SOGGA gives a B_C center in hexagonal Ti6CSb2 in P-62m (1 out of 6) (remark: doubtful: it includes the strain energy of another functional's geometry) a substitution energy of -0.6 eV. HSE06 predicts that the monoclinic NaAuSe2 (010) surface in P2_1/c (thickness t = 4.2 Å) has an electron affinity of 3.2 eV. HSE06 predicts that tetragonal Cu2MnSiS4 in I-42m has a shear modulus (Hill average) of 30.06 GPa, a Young's modulus (Hill average) of 79.61 GPa, an elastic constant C11 of 105.0 GPa, an elastic constant C12 of 67.96 GPa, an elastic constant C13 of 60.40 GPa and an elastic constant C33 of 94.07 GPa. LDA gives a Bi_S center (site 2 of 3) in hexagonal La3CuSiS7 in P6_3 (1 out of 14) (remark: doubtful: the moment doesn't fit the electron count, so bands are partly filled on this k-mesh) a net spin moment of the cell of 0.521 μB and a largest spin moment on one atom of 0.241 μB. LDA+U predicts that orthorhombic CoIrAl2O8 in Immm has a density of states within about 0.4 eV of the Fermi level of 0.347 states/eV per atom, a spin polarisation near the Fermi level of -9.58 % and a largest spin moment on one atom of 0.785 μB. HSE06 gives the tetragonal ZrMnPt2 (100) surface in I4/mmm (thickness t = 6.0 Å) a density of states within about 0.2 eV of the Fermi level of 0.516 states/eV per atom, a spin polarisation near the Fermi level of -9.60 % and a largest spin moment on one atom of 4.722 μB. LDA gives a neutral v_Cu center (6-fold site) in triclinic Zr2Cu2P3 in P-1 (28 atoms per supercell, pure elements as reference) (remark: doubtful: it includes the strain energy of another functional's geometry) a formation energy of 0.6 eV. r²SCAN gives a neutral v_Zr center (next to 12 Co and 4 Zr) in monoclinic Zr3Co8Ni in Cm (36-atom simulation cell) a density of states within about 0.4 eV of the Fermi level of 0.950 states/eV per atom, a spin polarisation near the Fermi level of -50.24 %, a net spin moment of the cell of 31.68 μB and a largest spin moment on one atom of 1.798 μB. HSE06 predicts that the (11-20) surface of HfTaVC2 in R3m (9.3 Å film) has a work function of 3.2 eV. r²SCAN gives CsMgInAs2 in C2/m a volume of 33 Å³/atom. r²SCAN gives Pd6BiO8 in Fm-3m a lattice constant a of 9.642 Å. HSE06 gives the cubic Sc6Ga2N (111) surface in Fm-3m (thickness t = 20.1 Å) a density of states within about 0.2 eV of the Fermi level of 0.686 states/eV per atom. r²SCAN predicts that a neutral v_Ni center (site 2 of 3) in tetragonal Sr2Ni4SnSb3 in P-4m2 (30 atoms per supercell, pure elements as reference) has a formation energy of 0.2 eV. HISS predicts that the trigonal NaIrS2 (11-20) surface in P-3m1 (thickness t = 9.1 Å) has an electron affinity of 3.7 eV. r2SCAN+D3(BJ) predicts that a two-dimensional crystal of rhombohedral VSe2H in R3m (1-layer) has an electron affinity of 4.4 eV. PBEsol predicts that the tetragonal FePt2Zn (110) surface in P4/mmm (thickness t = 7.8 Å) has a mean distance to the nearest neighbour of 2.582 Å, a distance between the film's outermost nuclei of 6.280 Å and a shortest distance between two atoms of 2.545 Å. WC predicts that Mg2CdZn2O5 in C2 has a calculated widest gap near the Fermi level of 1.312 eV and a calculated gap between filled and empty levels of 1.312 eV. r²SCAN gives the tetragonal Sc4Rh5In (110) surface in P4/mmm (thickness t = 4.5 Å) (remark: doubtful) a work function of 4.1 eV. PBEsol+DMFT gives the tetragonal Rh2WO6 (001) surface in P4_2/mnm (thickness t = 4.5 Å) a largest lasting moment of a d shell in the paramagnet of 0.037 μB and a largest instantaneous moment of a d shell of 1.040 μB. r²SCAN predicts that an Au_Fe center in Ba2FeWO6 double perovskite in Fm-3m (1 out of 4) (remark: doubtful: the run may have ended in a false, metastable or unconverged electronic or spin state) has a substitution energy of 4.6 eV. r²SCAN gives a Bi_Pd center in B2 PdCu (1 out of 16) a lattice constant a of 3.001 Å, a mean distance from the doped site to its 8 nearest neighbours of 2.704 Å and a change in volume per atom of 2.194 %. HSE06 gives the orthorhombic Te (010) surface in P2_12_12_1 (thickness t = 12.7 Å) a calculated band gap of 0.7 eV. When bulk Te (P3221) is measured, the band gap is 0.33 eV. r²SCAN gives the monoclinic Ni3AgSn2Sb (010) surface in Cm (thickness t = 6.2 Å) a mean distance to the nearest neighbour of 2.519 Å, a distance between the film's outermost nuclei of 4.469 Å and a shortest distance between two atoms of 2.443 Å. PBEsol gives a Hf_Sc center in cubic Mg7Sc in Fm-3m (1 out of 8) a substitution energy of 0.7 eV.